{"compound": "hexagonal-diamond Ge", "space_group": "P63/mmc", "system": "+2% uniaxial strain along [1-100]", "method": "optB88-vdW", "average volume per atom [Å³ per atom]": 24.6, "measured": "unstrained Ge (Fd-3m): volume 22.63 Å³/atom (298 K, diffraction)"}
{"compound": "BN", "space_group": "F-43m", "system": "-1% uniaxial strain along [001]", "method": "r²SCAN", "average volume per atom [Å³ per atom]": 5.8, "measured": "unstrained BN (F-43m): volume 5.91 Å³/atom (diffraction)"}